compound & symmetry & system & method & remark & volume [Å³/atom] & lab value \\
\hline
trigonal TiAs$_{2}$O$_{6}$F$_{2}$ & P$\bar{3}$ & - & DFT (LDA) & - & 13.3 & - \\
CrB-type nickel monoboride & - & -3% uniaxial strain along [010] & TM & - & 7.8 & unstrained NiB (Cmcm): volume = 8.02 Å³/atom (diffraction) \\
triclinic GaBr$_{2}$I & P$\bar{1}$ & at 8 GPa & r²SCAN+rVV10 & - & 25.9 & - \\
orthorhombic InGaNAs & Pmn2$_{1}$ & - & DFT-HSE06 & - & 18.7 & - \\
monoclinic AlGa$_{2}$AsSeS$_{2}$ & Cm & - & DFT-HSE06 & - & 23.2 & - \\
monoclinic Ni$_{2}$Ge$_{3}$O$_{8}$ & C2/m & - & r²SCAN+rVV10 & - & 10.0 & - \\
monoclinic AlB$_{3}$N$_{4}$ & Cm & - & r²SCAN+rVV10 & - & 8.4 & - \\
tetragonal cadmium indium sulfide & I4/m & - & DFT-PBEsol & - & 25.1 & CdIn2S4 (Fd-3m): volume = 22.48 Å³/atom (diffraction) \\
HfVO4 & I41md & - & DFT-HSE06 & - & 11.2 & - \\
monoclinic CdZnCa$_{2}$Si$_{2}$ & C2/m & - & DFT-HSE06 & - & 22.6 & - \\
monoclinic Ga$_{2}$Cs$_{2}$As$_{2}$O & C2/m & - & DFT-PBEsol & - & 25.8 & - \\
triclinic PbSnGe$_{2}$Si$_{8}$ & P1 & - & PET-OMat-S (machine-learned potential) & - & 23.4 & - \\
rhombohedral CaRaSe$_{2}$ & R$\bar{3}$m & - & rSCAN & - & 32.7 & - \\
ZrNbWPd & Immm & - & DFT-r2SCAN & - & 17.3 & - \\
Ba6SrCa2Zn3 & Cmm2 & - & DFT-PBEsol & doubtful: it relaxed to a cell whose proportions differ from the given one's by over 8% & 40.3 & - \\
tetragonal strontium hafnate & - & - & DFT-PBEsol & - & 13.5 & - \\
AgRhF4 & Cmmm & - & r²SCAN+D3(BJ)-ATM & - & 14.6 & - \\
CuO & P3m1 & - & DFT-PBEsol & - & 11.0 & CuO (C2/c): volume = 9.85 Å³/atom (diffraction) \\
tetragonal Sn$_{3}$AgSr & I4mm & - & DFT-PBEsol & - & 27.4 & - \\
CaGe2Ir2 & I4/mmm & - & rSCAN & - & 18.6 & - \\
β-NaFeO2-type magnesium silicon nitride & - & +0.75% biaxial strain in the (100) plane & MS-PBEl & - & 10.9 & - \\
orthorhombic ordered Mg$_{0.75}$Zn$_{0.25}$O & Cmmm & at 8 GPa & AM05 & - & 9.2 & - \\
monoclinic Y$_{2}$H$_{2}$SeS$_{3}$ & Pm & - & optB88-vdW & - & 21.7 & - \\
monoclinic GaB$_{3}$Sb$_{2}$As$_{2}$ & Cm & -1% uniaxial strain along [010] & DFT-PBEsol & - & 17.6 & - \\